DFT results

r²SCAN gives TiWO$_{5}$ (Cm, No. 8) a m$_{h}$* (harmonic average over directions) of 2.272 m₀.

SevenNet-l3i5+D3(BJ) (machine-learned potential) gives C$_{10}$H$_{10}$O$_{4}$S$_{2}$ (P$\bar{1}$, No. 2) (P = 6 GPa) a volume of 7.7 A^3/atom. When C10H10O4S2 (P-1) at ambient pressure is measured, the volume is 10.29 Å³/atom (296 K, diffraction).

SevenNet-l3i5 (machine-learned potential) gives C$_{3}$GeSi$_{10}$ (R3m, No. 160) a volume of 16.0 A^3/atom.

PET-OMat-S (machine-learned potential) predicts that NbLi$_{7}$ (Fm$\bar{3}$m, No. 225) (remark: without LO-TO splitting) has a highest optical phonon frequency at Γ of 363 cm-1.

r²SCAN predicts that HgCd$_{3}$S$_{3}$Te (R3m, No. 160) (keeping the HgZn$_{3}$S$_{3}$Te lattice) has an average nearest-neighbor distance of 2.436 Å and an average nearest-neighbor distance at the 4-coordinate Cd site of 2.435 Å.

LDA gives V3NbAl2N2 (P3m1) (remark: doubtful: it includes the strain energy of another functional's geometry) an E$_{form}$ of -0.97 eV per atom.

rigid-ion Morse (force field) gives ilmenite-type ZnTiO$_{3}$ (+1% axial strain in the [0001] direction) an E$_{strain}$ of 0.803 meV per atom and a σ$_{uniaxial}$ (tensile > 0) of 2.440 GPa.

AM05 predicts that Hf2Ti2Al3 (P6/mmm) (+3% uniaxial strain along [1-100], other dimensions held) has a near-Fermi-level density of states (DOS, window half-width ≈ 0.2 eV) of 0.508 states/eV per atom.